DFT results

Crystal, Symmetry, Case, Functional, Remark, Result, experiment
CrCl3, -, sheet, PBE, -, length of lattice vector a 6.051 angstrom; mean NN distance 2.357 angstrom; thickness excluding van der Waals radii 2.672 angstrom, -
rhombohedral InBSb2, "R3m, rhombohedral", -, PET-MAD-S 1.6 (machine-learned potential), -, formation enthalpy 0.33 eV atom⁻¹, -
wurtzite SiGe, -, +1% equibiaxial strain in (0001), GFN1-xTB (tight binding), -, V/N 23.5 Å³/atom, -
trigonal Cd6S5Te, "P3m1, trigonal", -, PET-OMat-S (machine-learned potential), -, G_Hill 16.40 GPa; E_Hill 44.23 GPa; C11 70.93 GPa; C12 39.79 GPa; C13 33.81 GPa; C33 82.86 GPa, -
PtS2, P-3m1, +1% biaxial strain in the (0001) plane, PET-MAD-S 1.6+D3(BJ) (machine-learned potential), doubtful: it relaxed to a cell whose proportions differ from the given one's by over 8%, V/N 18.6 Å³/atom, unstrained PtS2 (P-3m1): volume = 18.26 Å³/atom (diffraction)
tetragonal TaNb2Co3, "P4/mmm, tetragonal", ferromagnetic order, PBEsol, -, net magnetization 0.84 μ_B/atom, -
trigonal MgZn2Te3, "P3m1, trigonal", at a pressure of 2 GPa, rev-vdW-DF2, -, calculated energy gap 1.29 eV, -
hexagonal ZrRuSi, "P-62m, hexagonal", -, r2SCAN, -, formation enthalpy -1.00 eV atom⁻¹, -
tetragonal hafnia, -, -, PW91, -, V/N 11.2 Å³/atom, HfO2 (P21/c): volume = 11.53 Å³/atom (diffraction)
trigonal GaAlN2, "P3m1, trigonal", -3.6% equibiaxial strain in (0001), LAK, -, calculated energy gap 3.49 eV, -
orthorhombic W3Re, "Immm, orthorhombic", +1.5% [001] uniaxial strain, PBEsol, -, length of lattice vector a 3.124 angstrom; lattice constant b 4.419 angstrom; cell parameter along the c axis 9.009 angstrom; mass per unit volume 19.70 g/cm³; mean NN distance 2.706 angstrom; min. Re–1NN distance 2.706 angstrom, -
orthorhombic FeCo2Pd, "Pmm2, orthorhombic", -, EAM (force field), -, G_Hill 47.43 GPa; E_Hill 129.9 GPa; VRH Poisson's ratio 0.370; longitudinal wave speed c_L in a polycrystal 4.914 km/s; isotropic aggregate V_S 2.233 km/s; Debye temperature (elastic) 325.3 K, -